Calculated properties

crystal, symmetry, case, functional, remark, result, lab value
InGa4P2As3, Imm2, -, r²SCAN, -, calculated smallest direct gap 1.017 eV, -
brownmillerite-type Sr₂In₂O₅, -, +1.6% biaxial strain in the (100) plane, HSE, -, calculated band gap 2.3 eV, -
intermetallic Pt₄Mg₃Al, "I4/mmm, #139", -, r²SCAN+SOC, -, calculated band gap 0.0 eV, -
MgHg₂Hf₃Ti₃Ag₃, "Cmm2, #35", -0.5% uniaxial strain along [010], optPBE-vdW, -, density of states within about 0.4 eV of the Fermi level 0.674 states/eV per atom, -
V3GaC2, P63/mmc, -, PET-OMat-S (machine-learned potential), without LO-TO splitting, top optical phonon 679 cm-1, -
germanium(IV) oxide, "P6₃22, #182", -, PET-OMat-S (machine-learned potential), -, volume 18 Å³/atom, GeO2 (P42/mnm): volume 9.21 Å³/atom (diffraction)
intermetallic Mg₂ZrAu, "I4/mmm, #139", -, EAM (force field), doubtful: it relaxed to a cell whose proportions differ from the given one's by over 8%; without LO-TO splitting, top optical phonon 314 cm-1, -
Ti₅Al₂C₃ MAX phase, -, +2% biaxial strain in the (11-20) plane, r²SCAN+rVV10, -, density of states within about 0.2 eV of the Fermi level 0.324 states/eV per atom, -
GeHfO₃, "Pm3̄m, #221", at 3 GPa, PET-OMAD-S (machine-learned potential), -, volume 13 Å³/atom, -
intermetallic BaNiPb₂, "Cmcm, #63", -1% uniaxial strain along [100], HSE, -, calculated band gap 0.0 eV, -
Au₂AsPS₈, "P4̄, #81", -, r²SCAN, -, mean electron mass 1.29 m_e, -
bismuth monophosphide, "R3̄m, #166", at 0.5 GPa, BEEF-vdW, -, volume 28 Å³/atom, -
BaReF6, R-3m, -, SevenNet-0 (machine-learned potential), -, energy of formation -2.7 eV/atom, -
intermetallic FeRu₂Co₂Pt₄, "Cm, #8", -, r²SCAN, -, density 15.32 g/cm³; mean distance to the nearest neighbour 2.652 Å; lattice constant a 8.547 Å; lattice constant b 3.830 Å; lattice constant c 8.072 Å; β of the conventional cell 108.5 °, -
Hf₄C₂AsSe, "P6̄m2, #187", -2.25% biaxial strain in the (0001) plane, SevenNet-0 (machine-learned potential), -, volume 16 Å³/atom, -
intermetallic ZrPt₆Al, "P4/mmm, #123", -, r²SCAN, -, lattice constant a 3.972 Å; lattice constant c 7.860 Å; density 17.25 g/cm³; mean distance to the nearest neighbour 2.771 Å, -